Calculated properties

According to vdW-DF-C09, a (001)-oriented Ti1 V3 surface [#63] (t_film = 4.2 Å) has a mean density of states in a window of roughly ±0.2 eV centred on EF of 1.123 states/eV per atom. At the MS0 level, a neutral Cu vacancy in Ti4CuAl [P4/mmm] (24-atom cell, from the pure elements) (remark: doubtful: it includes the strain energy of another functional's geometry) shows a formation energy E_f of 1.63 eV. According to r²SCAN, Ag1 Ga5 In1 [#123] has a mean density of states in a window of roughly ±0.4 eV centred on EF of 0.338 states/eV per atom. At the r²SCAN level, a (100)-oriented Al1 Co1 La1 surface [#57] (t_film = 5.6 Å) shows a surface energy γ of 0.64 J/m^2. At the EV93 level, a (001)-oriented O3 Rb1 surface [#14] (t_film = 11.2 Å) shows an IP of 3.61 eV. According to r²SCAN, Bi1 La1 O6 Pb1 Sn1 [#146] has a crystallographic density Dx of 8.186 g cm⁻³, a nearest-neighbor distance averaged over all atoms of 2.181 Å, a cell length a of 6.110 Å, a La–neighbour distance averaged over the 6 closest atoms of 2.473 Å and a Bi–neighbour distance averaged over the 6 closest atoms of 2.406 Å. According to r²SCAN+rVV10, a (100)-oriented Cd3 S3 Se2 Zn2 surface [#44] (t_film = 4.0 Å) (remark: doubtful: it includes the strain energy of another functional's geometry) has a surface energy γ of 0.46 J/m^2. According to rVV10, Hf1 In2 Se3 [#11] has an average volume per atom of 28.4 Å³/atom. At the PET-OMAD-S (machine-learned potential) level, MgPb7Se7S [Cm] shows an average volume per atom of 27.1 Å³/atom. According to PET-OMat-S (machine-learned potential), the (100) surface of La2NBi [P4/nmm] (4.8 Å film) has a surface energy γ of 0.57 J/m^2. According to r²SCAN, Br at the O position (site 1 of 3) in moganite (SiO₂) [#15] (1 of 24 replaced) has a M_tot per cell of 1 μ_B and a maximum atom-resolved spin moment of 0.138 μ_B. At the r²SCAN+D3(BJ)-ATM level, Bi at the Zr position in Hf3 S7 Te1 Zr1 [#156] (1 of 4 replaced) shows a mean density of states in a window of roughly ±0.4 eV centred on EF of 0.128 states/eV per atom. According to r²SCAN+SOC, a (112̄0)-oriented Au1 Pd3 Sn6 surface [#166] (t_film = 4.4 Å) has a WF of 4.41 eV. According to PBEsol, Au1 Ca2 Pd1 [#123] has a mean density of states in a window of roughly ±0.4 eV centred on EF of 0.441 states/eV per atom. At the r²SCAN+rVV10 level, Pt at the Cu position in rhombohedral β-CuCNS (1 of 8 replaced) shows a calculated largest eigenvalue gap in the neighborhood of the Fermi level of 1.959 eV. When undoped CuCNS (beta, hexagonal (rhombohedral), R3m) is measured, the band gap is 3.6 eV (powder, UV-visible absorption). According to SevenNet-0 (machine-learned potential), Hf at the Nb position in C14 NbCo₂ (1 of 12 replaced) has an energy of substitution of -0.64 eV. At the HSE06 level, a (010)-oriented K1 Na1 Pd1 S2 surface [#36] (t_film = 22.0 Å) shows a CBM depth below vacuum of 2.99 eV. At the r²SCAN+SOC level, a (112̄0)-oriented Cd1 S2 Sn1 surface [#186] (t_film = 9.9 Å) (remark: doubtful: it includes the strain energy of another functional's geometry) shows a surface energy γ of 0.16 J/m^2. According to HSE12s, a (110) thin film of Al5 Cu1 Ru4 (approximately 9 Å thick, {310} in cubic notation) has a WF of 4.42 eV. According to PBEsol, the (010) surface of FeTa2O6 [C2/m] (7.5 Å film) has a maximum atom-resolved spin moment of 3.463 μ_B. At the PET-OMAD-S (machine-learned potential) level, Mg5Zn4Al4 [I4/m] shows a wavenumber of the lowest-lying optical phonon at the Brillouin zone centre (negative if imaginary) of 79.90 cm-1. At the PBEsol level, a (001)-oriented Ir1 Pd8 surface [#139] (t_film = 7.7 Å) shows a WF of 5.29 eV. At the r²SCAN level, a (110)-oriented Li1 Mg1 Pd1 Sn1 surface [#216] (t_film = 9.1 Å) shows a calculated bandgap energy of 0.00 eV. At the r²SCAN level, V substituting for Cd in rock-salt CdS [Fm-3m] (12.5% V) shows a calculated largest eigenvalue gap in the neighborhood of the Fermi level of 0.436 eV and a calculated energy separation between the highest filled and lowest empty states of 0.000 eV. Experiment gives undoped CdS (P63mc) a band gap of 2.42 eV (bulk).